Calculated properties

crystal & space group & system & functional & remark & result & measured \\
\hline
tetragonal P42/nmc HfO$_{2}$ with Mg substituting 3.12% of the cation sites and charge-compensating vacancies on 1.56% of the O sites & - & in-plane lattice fixed to the polar phase's (001) plane at -3% biaxial strain, most stable orientation of this phase, one Hf$_{31}$MgO$_{63}$ special quasirandom structure & r2SCAN+rVV10 & this method missed its lab check; the tetragonal cell is distorted, and is tetragonal only on average & film energy relative to the polar orthorhombic phase (Pca2_1) film 23.0 meV per formula unit & - \\
orthorhombic LaScO3 & Pnma & - & DD-PBE0 on r2SCAN+rVV10 geometries & - & calculated band-gap energy 6.06 eV & band gap = 6.0 eV (onset of optical conductivity) \\
HfF$_{4}$(100) surface with one added formula unit of HfF$_{4}$ & - & ligand transfer F* + AlCl(CH3)2 → CH3* + AlFCl(CH3), which hands CH3 to the added Hf atom (originally bonded to 6 F), lateral cell area of 1.52 nm² & transition-state theory on ωB97M-V//r2SCAN+rVV10 & r2SCAN+rVV10 missed its lab check on barriers; a higher saddle may lie on the way; the barrier may be largely the molecule's release from another site; the products lie above the transition state & log10(k/s⁻¹) from the adsorbed state at 150 °C -2.2; log10(k/s⁻¹) from the adsorbed state at 250 °C 0.4; log10(k/s⁻¹) from the adsorbed state at 350 °C 2.2 & - \\
fourth transition state in the aqueous cleavage of the Si-N bond of Si(NH2)2F-NHSiH3 (a cluster model of silicon nitride) by acetic acid & - & 3 further explicit waters, etchant at 1 mol/L, associative path; at this point: Si-O forms & B3LYP-D4/C-PCM & - & length of the Si–N bond to the leaving group 1.752 Å; imaginary frequency (absolute value) 62 1/cm; Si-O distance (forming bond) 2.327 Å; ∠(incoming group···central atom–leaving group) 175 degrees & - \\
MoOCl$_{3}$* dissociation to MoCl$_{3}$* and O* on Mo/Si-terminated t-MoSi$_{2}$(110) & - & - & RPBE//rev-vdW-DF2 & no saddle, as the path falls straight to the products & maximum energy along the proposed reaction path, relative to the adsorbed reactant 0.70 eV; maximum energy along the proposed reaction path, relative to the gas-phase reactant -2.03 eV & - \\
Ru impurity at the bcc Mo Σ7 (321)[$\bar{1}$11] symmetric tilt GB & - & most open Mo substitutional site, solute coverage 1/0.93 nm⁻² & r2SCAN & this method missed its lab check & segregation energy relative to a substitutional site in bulk Mo (negative = favorable segregation) -0.23 eV & - \\
non-crystalline Ga-Zn oxide of metal composition Ga:Zn = 1:1 & - & Ga atom (bonded to 4 O at 1.80 to 1.87 Å), quenched sample no. 1, free of defects & HSE06 on r2SCAN geometries & such values missed their lab check; a learned potential made the glass & ⁷¹Ga C_Q 17.2 MHz & - \\
interstitial H in a non-crystalline In-Ga-Zn mixed oxide (In:Ga:Zn = 5:1:3 by moles of metal) & - & charge state +1, H forms a hydroxyl on an O with one Zn (1.96 Å) and two In neighbours (2.20, 2.63 Å), nearest other O 1.74 Å from H & r2SCAN & a learned potential made the glass; this method's wavenumbers just missed their lab check & ν_O-H (harmonic) 3104 1/cm; r(O–H) 0.997 Å; Q$_{B}$(H) 0.62 e & - \\
an isolated pair of neutral Mn and Hg atoms & - & lowest electronic state found, classical scattering by the repulsive part of the potential, by centre-of-mass energy & scalar-relativistic PBE0 & not checked against measurements & momentum transfer cross-section σ$_{mt}$ at a collision energy of 100 eV 4.68 Å²; momentum transfer cross-section σ$_{mt}$ at a collision energy of 300 eV 2.87 Å²; momentum transfer cross-section σ$_{mt}$ at a collision energy of 1000 eV 1.61 Å²; momentum transfer cross-section σ$_{mt}$ at a collision energy of 3000 eV 0.889 Å² & - \\
Si–F bond rupture in liquid water by H2O attack on SiH(SiH$_{3}$)$_{2}$–F (a model cluster for halogen-etched Si) & - & associative pathway in pure water, 3 extra explicit H2O & ωB97M-V/SMD//B3LYP-D4 & this method missed its lab check & gas-phase electronic component of the free-energy barrier at 25 °C 78.2 kJ mol⁻¹; solvation part of ΔG$_{act}$ (continuum model, T = 25 °C) -58.9 kJ mol⁻¹; ZPE correction to the activation free energy at 25 °C 4.5 kJ mol⁻¹; thermal enthalpy contribution to the Gibbs free energy of activation at 25 °C -2.1 kJ mol⁻¹; ΔG‡ − ΔH‡ at 25 °C (entropic term, −TΔS‡) 47.1 kJ mol⁻¹ & - \\
zinc-blende SiC & - & Ti$_\text{C}$ & HSE06 & a charge may not be stable; this method missed its lab check & maximum stable charge state, q$_{max}$ 3 e & - \\
gas-phase reaction Al(N(CH3)2)2Cl → Al(N(CH3)2)Cl + N(CH3)2 & - & - & r2SCAN+rVV10//PBE0-D3(BJ) & not checked against measurements & ΔH$_{r}$(T = 298 K) 348.9 kJ mol⁻¹ & - \\
wurtzite GaN with In on 8.33% of the cation sites & - & (0001) film at -1% biaxial strain, one quasi-random Ga44In4N48 cell & LDA & not checked against measurements & cell length a 3.150 Å; c 5.210 Å & - \\
CHCHCHCCH* → CHCHCCH* + CH* on Al-terminated θ-CuAl$_{2}$(001) & - & - & harmonic transition-state theory on rev-vdW-DF2 & this method missed its lab check on barriers & log10(k$_{1}$/s⁻¹), forward step, T = 200 °C 0.4; log10(k$_{1}$/s⁻¹), forward step, T = 300 °C 2.6; log10(k$_{1}$/s⁻¹), forward step, T = 400 °C 4.1; log10(k$_{rev}$/s⁻¹) at 300 °C, per site at unit coverages 2.8 & - \\
α-quartz SiO$_{2}$(0001) with 9.7 geminal silanols per nm², following F-for-OH substitution at 9.7 per nm² & - & lateral cell area of 1.44 nm² & HSE06//r2SCAN+rVV10 & - & highest occupied energy level of the slab with respect to vacuum -10.27 eV; E$_{LUMO}$ − E$_{vac}$ of the slab -2.55 eV & - \\
a 3-atom Ru cluster on bare wurtzite ZnO(10-10) & - & lowest form found, unreacted with the surface & PBEsol & the same calculation in r2SCAN+rVV10 missed its lab check; the flat form isn't level & ΔE per atom relative to bulk metal 3.27 eV; E$_{b}$ = (E$_{slab}$ + n E$_{atom}$ − E$_{cluster}$/slab)/n 4.50 eV & - \\
polar orthorhombic (Pca21) HfO2 with Er on 12.5% of the cation sites and compensating vacancies on 3.12% of the O sites & - & stress-free, one quasi-random Hf28Er4O62 cell, uniform polarization reversal with the polar and spacer layers swapping roles & LDA & the same calculation in r2SCAN+rVV10 missed its lab check; real films switch at far lower fields & intrinsic E$_{c}$ from the steepest slope of the path (forward) 8.0 MV/cm; backward intrinsic coercive field (maximum-slope estimate from the switching path) 4.0 MV/cm & - \\
amorphous InGaZnO_x (In/Ga/Zn molar ratio 1/3/6) & - & O atom (bonded to 1 In, 1 Ga and 2 Zn; to 1 Ga and 2 Zn without the defect; 3.04 Å from the defect) at an O vacancy (charge 0; the missing O was bonded to 1 In and 2 Zn; nearest metals Zn at 1.6 Å, Zn at 1.7 Å, In at 1.9 Å, Zn at 3.0 Å and Zn at 3.0 Å) & r2SCAN & such values missed their lab check; a learned potential made the glass & ¹⁷O QCC (C_Q) -2.36 MHz; quadrupolar asymmetry 0.89 & - \\
RuAl & Pm-3m & Cl migration by the interstitial mechanism, under 1 bar of Cl2, as if the solution stayed dilute and no compound formed & r2SCAN+rVV10 + harmonic transition-state theory on rescaled r2SCAN geometries and vibrations & not checked against measurements; the small cell strains the saddle, raising its energy & log₁₀ of the permeability Φ (atoms m⁻¹ s⁻¹) at 100 °C -63.3; log₁₀ of the permeability Φ (atoms m⁻¹ s⁻¹) at 400 °C -27.2; log₁₀ of the permeability Φ (atoms m⁻¹ s⁻¹) at 800 °C -10.4 & - \\
Si(001) with an overlayer of SiO$_{2}$ (model 2) & - & O atom (bonded to 1 H at 0.98 Å and 2 Si at 1.77 to 1.78 Å; bonded to the added H; 4.8 Å into the amorphous SiO2 from the interface) at interstitial H (charge +1; 5.4 Å into the amorphous SiO2 from the interface) in a stack & r2SCAN ΔSCF on HSE06 geometries & atoms' shifts narrowly missed their lab check; one small model of the interface; a final state kept from drawing electrons into an empty level & ΔBE(O 1s) vs. the interior mean of defect-free amorphous SiO$_{2}$ 3.97 eV & - \\
diamond cubic Si & Fd-3m & Au on Si's site, net spin 2 μB at charge +1 and 1 μB at charge 0 & HSE06 & the spin is unsure; from an extrapolated curve; such barriers missed their lab check, and real ones can be far lower & ΔE$_{b}$ for hole capture, q = 0 (classical, from potential energy curves along the configuration coordinate) 0.03 eV & - \\
bare (111)-oriented silver surface & - & ordered monolayer of the carboxylic acid C5H10O2 (R-COOH → RCOO* + ½ H2, R = butyl), grafting density 5.56 molecules/nm², 2 per simulation cell & optB88-vdW on rev-vdW-DF2 geometries & not checked against measurements & energy change per molecule on reaction of the gas with the uncoated surface (negative if energy is released) -0.81 eV & - \\
Na interstitial in a-La$_{2}$O$_{3}$ & - & charge +1 e, most stable site in each amorphous cell, cell-averaged & r2SCAN & a learned potential made the glass & net atomic charge of Na from Bader analysis 0.85 e; total magnetization 0 μB & - \\
W (110), bare & - & tris(dimethylamino)silane adsorbed on a full inhibitor layer of butanethiol (bound by BuSH → C4H9* + S* + ½ H2; 2.7 per nm²), less one molecule per cell,, lateral cell area: 1.48 nm² & rev-vdW-DF2//r2SCAN+rVV10 & not checked against measurements & molecular adsorption energy (negative if bound) -0.83 eV & - \\
gaseous InCl(NEt2) & - & name: chloro(diethylamido)indium & ωB97M-V without VV10//ωB97X-D3(BJ) & not checked against measurements & isotropic static electronic polarizability 18.0 Å3 & - \\
beta-Si3N4 & P63/m & interstitial Ag & DD-RSH-CAM & a lower state may be missing; this method missed its lab check on levels & zero-phonon line (ZPL) for hole capture at q = 0 5.33 eV; relaxation energy for hole capture in charge state 0 0.81 eV; mean phonon energy of the q → q + 1 hole-capture transition with q = 0 79 meV; S (Huang–Rhys, lower bound) for h⁺ capture at q = 0 10.2; classical NMP hole-capture barrier (initial charge state 0) 6.37 eV; emission maximum assuming radiative hole capture by a center of charge 0 4.53 eV & - \\
reaction H2* → 2 H* on Al/Ni-terminated NiAl(110) precovered with 7.5 Cl per nm² & - & simulation cell of 0.94 nm² in the surface plane & r2SCAN+rVV10//rev-vdW-DF2 & the same calculation in rev-vdW-DF2 missed its lab check on clean surfaces' barriers; it binds differently on the clean surface & difference in gas-referenced transition-state energy between the covered and clean surfaces (covered − clean) -0.33 eV & - \\
bilayer of WSSe (S-W-Se from the bottom) on MoSSe (Se-Mo-S from the bottom) midway between AbA BaB and AbA CbC stacking & - & bottom-up stacking notation, uppercase anions, strained into a commensurate 1×1 cell & r2SCAN+rVV10 & not checked against measurements & energy difference ΔE with respect to the AbA BaB stacking order 18.47 meV per unit cell; distance from the top atomic plane of the lower layer to the bottom atomic plane of the upper layer 3.210 Å; potential step ΔV (upper minus lower vacuum) 7.5 mV & - \\
alpha-Ga2O3 & R-3c & Na on Ga's site, with the pure elements as reservoirs & rev-vdW-DF2 with HSE06 band edges & not checked against measurements & defect formation enthalpy with the Fermi energy at midgap 3.66 eV; stable charge state q at midgap E$_{F}$ -2 e & - \\
breakdown of CH$_{2}$C(O)CHCC already adsorbed on ruthenium (10$\bar{1}$1) into CCCHCO* and CH$_{2}$* & - & - & rev-vdW-DF2 & - & carbon–carbon distance in the transition structure (bond being broken) 2.00 Å; magnitude of the TS imaginary frequency with the slab atoms held fixed 386 1/cm; net atomic Bader charges summed over the adsorbate in the transition state -1.45 e; ZPE difference between transition state and initial state -0.13 eV & - \\
gaseous AlMe2Cl(CO) & - & - & PBE0-D3(BJ) & - & permanent dipole moment 2.93 D; highest occupied molecular orbital eigenvalue, ε$_{HOMO}$ -7.67 eV; calculated frontier orbital energy gap 5.48 eV; E$_{ZPVE}$ 209.7 kJ mol⁻¹; standard-state entropy at 298 K 410 J/(mol K); harmonic wavenumber of the strongest infrared band 2281 1/cm & - \\
gas-phase reaction SiH3(CH2tBu) → SiH2 + neopentane & - & - & transition-state theory on ωB97M(2)//PBE0-D3(BJ) & not checked against measurements & log10 of the high-pressure-limit rate constant in s⁻¹ at 200 °C -18.9; log10 of the high-pressure-limit rate constant in s⁻¹ at 300 °C -13.2; log10 of the high-pressure-limit rate constant in s⁻¹ at 400 °C -9.2 & - \\